DFT results

LaMnSi2 (P4/mmm) was studied in PBE (remark: doubtful: it includes the strain energy of another functional's geometry), where its heat of formation equals -0.19 eV atom⁻¹.
Ni6PtFe (No. 123) (-4.5% isotropic strain within the (001) plane) was studied in LDA, where its calculated band gap equals 0.00 eV.
InYBN3 (No. 12) was studied in PBEsol, where its cell volume per atom equals 12.3 Å3/atom.
Within RPBE, PdPtFe2 (No. 47) is found to have a density of states N(E) averaged over approximately EF ± 0.2 eV of 0.634 states/eV per atom, an average Fermi velocity of 4.528 10⁵ m/s, a spin polarization P close to the Fermi level of -47.88 % and a largest atomic spin magnetic moment of 2.971 μB.
Within SevenNet-l3i5+D3(BJ) (machine-learned potential), Na2GeO2 (No. 19) (fixed Na2SnO2 cell) is found to have a Hill-averaged shear modulus GH of 20.80 GPa, a modulus of elasticity (Hill average) of 49.13 GPa, a ν_VRH of 0.181, an isotropic aggregate VP of 4.156 km/s, a polycrystalline transverse sound velocity of 2.593 km/s and a Debye temperature (elastic) of 336.4 K.
Within PBE, GeSiO4 (C2221) (+1% uniaxial strain along [001]) is found to have an average transverse strain of -0.080 %.
B2 PdLi was studied in PBE, where its mean nearest-neighbour distance equals 2.590 Å, its a equals 2.991 Å and its mean bond length between the Li site and its 8 nearest neighbours equals 2.590 Å. Experimentally, it has a = 2.977 Å (diffraction).
Ge2ScSbTe5 (Cm) was studied in r²SCAN, where its ρ equals 5.678 g/cm3, its mean nearest-neighbour distance equals 2.798 Å, its a equals 13.43 Å, its b equals 5.999 Å, its cell length c equals 9.481 Å and its lattice parameter β (conventional cell) equals 133.3 degrees.
Tl2HgTe4 (No. 82) was studied in PET-OMAD-S (machine-learned potential), where its heat of formation equals -0.07 eV atom⁻¹.
Within r²SCAN, Ge3Si3N8 (No. 146) is found to have an electron effective mass m* of 0.35 m₀.
Within r²SCAN, GaZn2K (No. 216) is found to have a cell volume per atom of 21.1 Å3/atom.
TiSiO4 (No. 4) was studied in r2SCAN0, where its calculated band gap equals 7.02 eV.
B2 IrLu (No. 221) was studied in MS2 (remark: doubtful), where its density of states N(E) averaged over approximately EF ± 0.2 eV equals 0.191 states/eV per atom and its average Fermi velocity equals 2.362 10⁵ m/s.
Mo2RuCo (P4/mmm) was studied in r²SCAN, where its bulk elastic modulus equals 284 GPa.
beta-Co was studied in WC, where its net magnetic moment μ equals 1.67 μB per atom. In experiments on it, the saturation moment per atom is 1.74 μB (fcc, saturation magnetization).
Within SevenNet-0 (machine-learned potential), Ga2AlN3 (P3m1) (+0.8% uniaxial strain along [0001]) is found to have a cell volume per atom of 11.4 Å3/atom.